Calculated properties

Fe9PtSn2 (Cmmm, No. 65), uniaxial [100] strain of +2.4% by DFT-PBEsol -> cell parameter a 5.386 Å, b 15.93 Å, c 3.646 Å, mass density 9.930 g/cm³, average nearest-neighbor distance ⟨dNN⟩ 2.611 Å, shortest Pt–neighbor distance in the first coordination shell 2.594 Å
In6Se7 (P21/m, No. 11), under biaxial strain of -2.25% in the (100) plane by DFT-PBEsol -> cell parameter a 9.582 Å, b 3.978 Å, c 17.11 Å, mass density 6.424 g/cm³, average nearest-neighbor distance ⟨dNN⟩ 2.711 Å, shortest Se–neighbor distance in the first coordination shell 2.651 Å [lab value: In6Se7 (P21/m): a = 9.433, b = 4.068 Å (300 K, powder X-ray diffraction, on the paper's own axes)]
TaNbP2 (Imm2, No. 44), under biaxial strain of +3% in the (100) plane by DFT-PBEsol -> cell parameter a 3.227 Å, b 3.420 Å, c 11.63 Å, mass density 8.685 g/cm³, average nearest-neighbor distance ⟨dNN⟩ 2.541 Å, shortest P–neighbor distance in the first coordination shell 2.537 Å
SmSI-type HfNCl, under biaxial strain of +1% in the (0001) plane by PBE+D3(BJ) -> cell parameter a 3.600 Å, c 27.36 Å, mass density 7.397 g/cm³, average nearest-neighbor distance ⟨dNN⟩ 2.329 Å, shortest Cl–neighbor distance in the first coordination shell 2.741 Å, longest Cl bond length in the first coordination shell 3.041 Å [lab value: unstrained HfNCl (R-3m): a = 3.577, c = 27.711 Å (single crystal, single-crystal X-ray diffraction)]
GaB3N2P2 (P3m1, No. 156) by DFT-PBEsol -> cell parameter a 3.046 Å, c 10.11 Å, mass density 3.929 g/cm³, average nearest-neighbor distance ⟨dNN⟩ 1.799 Å
Sc3In2N5 (I4/mmm, No. 139), under biaxial strain of +1% in the (001) plane by DFT-PBEsol -> cell parameter a 3.235 Å, c 22.70 Å, mass density 6.076 g/cm³, average nearest-neighbor distance ⟨dNN⟩ 2.241 Å, shortest N–neighbor distance in the first coordination shell 2.176 Å, longest N bond length in the first coordination shell 2.318 Å
TiMoN2 (Cc, No. 9), under biaxial strain of +1.5% in the (100) plane by DFT-r2SCAN -> cell parameter a 5.672 Å, b 10.17 Å, c 5.595 Å, mass density 7.070 g/cm³, average nearest-neighbor distance ⟨dNN⟩ 2.148 Å, shortest N–neighbor distance in the first coordination shell 2.124 Å
C2GeSi (C2/m), at 6 GPa by DFT-PBE -> cell parameter a 9.283 Å, b 2.736 Å, c 6.894 Å, mass density 4.748 g/cm³, average nearest-neighbor distance ⟨dNN⟩ 1.770 Å, shortest Ge–neighbor distance in the first coordination shell 2.068 Å
InGaN2 (P3m1, No. 156), under biaxial strain of +1.5% in the (11-20) plane by DFT-PBEsol -> cell parameter a 3.383 Å, c 16.75 Å, mass density 6.465 g/cm³, average nearest-neighbor distance ⟨dNN⟩ 2.029 Å, shortest N–neighbor distance in the first coordination shell 1.941 Å, longest N bond length in the first coordination shell 2.196 Å
HgB2TiO6 (R-3, No. 148), under biaxial strain of -0.75% in the (0001) plane by DFT-PBEsol -> cell parameter a 4.807 Å, c 15.52 Å, mass density 5.873 g/cm³, average nearest-neighbor distance ⟨dNN⟩ 1.535 Å, shortest B–neighbor distance in the first coordination shell 1.377 Å, longest B bond length in the first coordination shell 1.377 Å
Fe2PtPdNi4 (Pmmm, No. 47), under biaxial strain of -2% in the (001) plane by DFT-PBEsol -> cell parameter a 3.539 Å, b 3.555 Å, c 7.410 Å, mass density 11.54 g/cm³, average nearest-neighbor distance ⟨dNN⟩ 2.508 Å, shortest Fe–neighbor distance in the first coordination shell 2.508 Å
GeSiO4 (Cc, No. 9), under biaxial strain of +1% in the (100) plane by DFT-r2SCAN -> cell parameter a 9.052 Å, b 4.883 Å, c 8.862 Å, mass density 3.060 g/cm³, average nearest-neighbor distance ⟨dNN⟩ 1.632 Å, shortest O–neighbor distance in the first coordination shell 1.601 Å